DFT results

When unstrained CdTe (F-43m) is measured, the volume is 34.01 Å³/atom (diffraction). With Stillinger-Weber (force field), we obtain for cadmium(II) telluride (+0.5% uniaxial strain along [111]) an average volume per atom of 34.1 Å^3/atom. Calculations on Ba2Zn [C2/m, No. 12] with SG4 yield an average volume per atom of 40.5 Å^3/atom.